Na2ZnSnO4 [C2/m, monoclinic] by SevenNet-0 (machine-learned potential) => bulk modulus 103 GPa
NaLaCd4P4 [P2/m], (100) surface, 14.0 Å film by PBEsol => surface energy per unit area 0.54 J m-2
ZrTiSi4 [F222], (110) surface, 8.6 Å film by PBE => electron work function 3.97 eV
NaSbTe2(11-20) surface [P3m1, trigonal], t_film = 15.6 Å by PBEsol (remark: doubtful: the cells may differ in a second way, such as a distortion that only some of them made, so their differences needn't come from the stated change) => electron affinity 4.24 eV
HfTiC2 [R-3m], neutral O interstitial, 28-atom cell by PBEsol => density of electronic states g(E) within roughly 0.4 eV on either side of the Fermi level 0.178 states/eV per atom
BaSrZrO4 [Cmcm, orthorhombic] by rigid-ion Morse (force field) => VRH shear modulus G 57.36 GPa, VRH Young's modulus 147.5 GPa, highest phonon frequency at q = 0 for the cell used in the calculation 948.9 cm⁻¹, ν (Hill average) 0.286, longitudinal acoustic velocity (polycrystalline average) 5.907 km s⁻¹, transverse acoustic velocity vT in polycrystalline form 3.236 km s⁻¹
SiGeO4 [Cmmm], (010) surface, 15.5 Å film by HSE06@PBE => theoretical energy band gap 3.84 eV
TiNbN2(11-20) surface [P-6m2, hexagonal], t_film = 8.8 Å by PBE (remark: doubtful: the run may have ended in a false, metastable or unconverged electronic or spin state) => electron work function 3.98 eV
HfPtSi(010) surface [Pnma, orthorhombic], t_film = 7.8 Å by rev-vdW-DF2 (remark: doubtful: it includes the strain energy of another functional's geometry) => surface energy per unit area 2.56 J m-2
tetragonal AgInSe2 by PET-OMat-S (machine-learned potential) => enthalpy of formation -0.43 eV atom⁻¹ [experimental value: formation enthalpy = -241.8 kJ/mol]
HfTi2N3 [I4/mmm, tetragonal] by PET-OMAD-S (machine-learned potential) => lowest optical-branch frequency at the BZ center (negative for an imaginary mode) 154.5 cm⁻¹
Ga3AlPAs3(010) surface [Cm, monoclinic], t_film = 4.0 Å by HSE06@PBE => theoretical energy band gap 2.44 eV
Si2CGe [R3m], Sb substituting for Si (next to 4 C), 1 in 16 by TPSS => density of electronic states g(E) within roughly 0.4 eV on either side of the Fermi level 0.171 states/eV per atom
HfSi2N4 [R3m] by PBEsol => V/N 10.1 A^3/atom
HfNbCN [R3m, rhombohedral] by PET-OMat-S (machine-learned potential) => V/N 11.7 A^3/atom
ZrSnS4 [P2/m, monoclinic], two-dimensional crystal, 1-layer slab by r2SCAN+D3(BJ) => electron affinity 6.26 eV
Hf2GeSi3N8 [Pm] by PBE => V/N 12.8 A^3/atom
SnGeSeTe [R3m] by PBE => me* 0.34 m_0
rock salt PbSe(110) surface, t_film = 6.6 Å by revTPSS => electron work function 4.39 eV
NbCo3(0001) surface [P63/mmc, hexagonal], t_film = 8.3 Å by PBEsol => density of electronic states g(E) within roughly 0.2 eV on either side of the Fermi level 1.892 states/eV per atom
beta-Sn3N4(0001) surface [P63/m, hexagonal], t_film = 8.7 Å by LAK => theoretical Eg^dir 0.289 eV [experimental value: bulk Sn3N4 (γ, spinel, Fd-3m): band gap = 1.55 eV]
akimotoite (MgSiO3) [R-3, rhombohedral] by r2SCAN+rVV10 => V/N 8.7 A^3/atom [experimental value: volume = 8.75 Å³/atom (diffraction)]
ordered Hf0.5Zr0.5O2(100) surface [Pmmn, orthorhombic], t_film = 3.6 Å by PBE => surface energy per unit area 0.81 J m-2
Gd2BiO2(101) surface [I4/mmm, tetragonal], t_film = 11.2 Å by PBEsol => electron work function 2.25 eV